{"formula": "Al6Fe5", "sg": "Immm", "xc": "DFT-r2SCAN", "maximum local magnetic moment [Bohr magnetons]": 2.47, "μ_0M_s [T]": 0.00, "abs(P(EF)) [%]": 0.00, "energy gain of the FM state over the most stable alternative spin configuration [meV per magnetic atom]": -17}
{"formula": "AsNiO3", "sg": "P1", "xc": "r2SCAN+U", "maximum local magnetic moment [Bohr magnetons]": 1.68, "μ_0M_s [T]": 0.00, "energy gain of the FM state over the most stable alternative spin configuration [meV per magnetic atom]": -1.6}
{"formula": "Mn2VGe", "sg": "Fm-3m", "xc": "DFT-r2SCAN", "maximum local magnetic moment [Bohr magnetons]": 3.48, "μ_0M_s [T]": 1.03, "abs(P(EF)) [%]": 46}
{"formula": "AgCs2F4", "sg": "Cmce", "xc": "DFT-r2SCAN", "maximum local magnetic moment [Bohr magnetons]": 0.56, "μ_0M_s [T]": 0.08, "energy gain of the FM state over the most stable alternative spin configuration [meV per magnetic atom]": 13, "measured": "saturation moment per atom 0.1286 μB (saturation magnetization)"}